{"compound": "Ca₅Sb₂OTe", "space_group": "P4/mmm, No. 123", "method": "SevenNet-0 (machine-learned potential)", "remark": "without LO-TO splitting", "maximum zone-center phonon frequency (no LO-TO splitting) [1/cm]": 245}
{"compound": "BaSnBiTaO₆", "space_group": "Cm, No. 8", "method": "r2SCAN+rVV10", "atomic volume [Å3/atom]": 15.9}
{"compound": "In₂AlPAs₂", "space_group": "Cm, No. 8", "method": "PET-OMAD-S (machine-learned potential)", "lowest zone-center optical phonon frequency (negative if imaginary) [1/cm]": 56.98}
{"compound": "RbScMgBr₆", "space_group": "P312, No. 149", "method": "DFT-LDA", "remark": "doubtful: it includes the strain energy of another functional's geometry", "formation enthalpy [eV per atom]": -1.96}
{"compound": "Tl₆MoO₁₂", "space_group": "R-3, No. 148", "method": "revPBE0", "theoretical E_g^dir [eV]": 2.214}
{"compound": "In₃SeS", "space_group": "P2/m, No. 10", "method": "N12", "DOS within ~0.4 eV of E_F [states/eV per atom]": 0.209, "E_mix (ref. In₃Se₂ and In₃S₂, both R-3m) [meV atom⁻¹]": 5.684}
{"compound": "Sc2HfN", "space_group": "Immm", "method": "DFT-LDA", "DOS within ~0.2 eV of E_F [states/eV per atom]": 0.852, "avg. Fermi velocity v_F [10⁵ m/s]": 2.739}
{"compound": "Al7P5Sb2", "space_group": "R3m", "method": "DFT (PBEsol)", "formation enthalpy [eV per atom]": -0.38}
{"compound": "Fe2Ta2TeSe5", "space_group": "Pm", "method": "r2SCAN+D3(BJ)", "remark": "not the ground state", "net spin moment [μB/atom]": 0.58}
{"compound": "V₂Co₃", "space_group": "I4/mmm, No. 139", "system": "at 16 gigapascals", "method": "r2SCAN meta-GGA", "unit cell dimension a [Å]": 2.481, "c-axis length [Å]": 17.43, "density ρ [g cm⁻³]": 8.631, "average nearest-neighbour interatomic distance [Å]": 2.415, "distance from vanadium to the closest atom in its first coordination shell [Å]": 2.453, "longest V–neighbour distance in the first coordination sphere [Å]": 2.552}
{"compound": "Nb3CuN", "space_group": "Pm-3m", "method": "MACE-MPA-0 (machine-learned potential)", "bulk elastic modulus [GPa]": 238}
{"compound": "CuPS₃", "space_group": "P4₂/mnm, No. 136", "system": "+2.4% [001] uniaxial strain", "method": "DD-r2SCANH", "theoretical bandgap energy [eV]": 2.38, "measured": "unstrained CuPS3 (P42/mnm): band gap 2.2 eV (298 K, UV-vis diffuse reflectance)"}
{"compound": "LiNaMoO₄", "space_group": "I-4, No. 82", "method": "HSE06 hybrid DFT", "theoretical bandgap energy [eV]": 6.16}
{"compound": "ordered Pb₂Si₀.₅Ge₂.₅", "space_group": "Cm, No. 8", "method": "HSE06 hybrid DFT", "theoretical bandgap energy [eV]": 0.00}
{"compound": "Cu₂SbPS₈", "space_group": "C2, No. 5", "method": "r2SCAN+D3(BJ)-ATM+SOC", "atomic volume [Å3/atom]": 24.9}
{"compound": "RuCu₇", "space_group": "Fm-3m, No. 225", "method": "PBEsol+SOC", "DOS within ~0.2 eV of E_F [states/eV per atom]": 0.694}